First-principles data

Calculations on BaSrTi2O6 (space group P4/mmm) with DFT (r2SCAN) yield a conduction-band effective mass of 0.62 m_e.
With revPBE, we obtain for Al1 Cd1 F1 S2 (space group P4/mmm, tetragonal) a near-Fermi-level density of states (DOS, window half-width ≈ 0.2 eV) of 0.154 states/eV per atom.
With DFT (LDA), we obtain for zinc-blende GaN (space group F-43m) (+2% biaxial strain in the (110) plane) a volume per atom of 11.8 Å³ per atom. In the lab, unstrained GaN (P63mc) shows a volume of 11.52 Å³/atom (diffraction).
With DFT-PBEsol, we obtain for SrFeO2 (space group P4/mmm) (+0.8% biaxial strain in the (001) plane) a cell length a of 3.868 Å, a cell parameter along the c axis of 3.452 Å, a density of 5.641 g/cm3, a ⟨dNN⟩ of 2.099 Å, a shortest center-to-vertex distance in the O coordination polyhedron of 1.934 Å and a longest O–X distance (X = first-shell neighbor) of 1.934 Å. In the lab, unstrained SrFeO2 (P4/mmm) shows a = 3.991, c = 3.475 Å (diffraction).
Calculations on Al1 Ga3 N4 (space group P3m1, trigonal) (+0.8% axial strain in the [0001] direction) with DFT-PBEsol yield an average Poisson strain of -0.151 %.
Calculations on Co1 Gd8 Mg3 (space group P63mc, hexagonal) with PBE+U yield a formation enthalpy of -0.02 eV atom⁻¹.
With DFT (LDA), we obtain for Br2 Cs1 I2 Rb3 (space group I4/mmm, tetragonal) a Voigt–Reuss–Hill shear modulus of 6.64 GPa, a Young's modulus E in the Hill approximation of 17.52 GPa, an elastic tensor component C11 of 40.77 GPa, an elastic tensor component C12 of 3.43 GPa and an elastic tensor component C13 of 3.65 GPa.
With DFT-PBE, we obtain for C4 Nb3 Ta3 (space group P3m1, trigonal) a density of 11.16 g/cm3, a ⟨dNN⟩ of 2.197 Å, a cell length a of 3.143 Å, a cell parameter along the c axis of 30.26 Å and an average distance from the Nb site to the atoms in its nearest-neighbour shell of 2.223 Å.
Calculations on a two-dimensional crystal of S1 Se1 W1 (under an in-plane biaxial strain of +1.2%) with DFT (r2SCAN) (remark: doubtful) yield an EA of 4.39 eV.
With DFT-PBE, we obtain for HgTe (mercury telluride) (space group P3221, trigonal) (under biaxial strain of +1% in the (0001) plane) a cell length a of 4.803 Å, a cell parameter along the c axis of 10.39 Å, a density of 7.875 g/cm3, a ⟨dNN⟩ of 2.732 Å, a shortest center-to-vertex distance in the Hg coordination polyhedron of 2.732 Å and a longest Hg–X distance (X = first-shell neighbor) of 2.732 Å. When unstrained HgTe (sphalerite, F-43m) is measured, the density is 8.0855 g/cm³ (298 K, X-ray density).
Calculations on Al1 As2 Ga5 P4 (space group P3m1, trigonal) (-1.6% axial strain in the [11-20] direction) with DFT-PBEsol yield an E_strain of 2.045 meV per atom and a uniaxial stress (tension positive) of -1.897 GPa.
With PBE+D3(BJ), we obtain for Ge3 N8 Si3 (space group R-3m, rhombohedral) (under biaxial strain of +1.5% in the (0001) plane) a volume per atom of 9.4 Å³ per atom.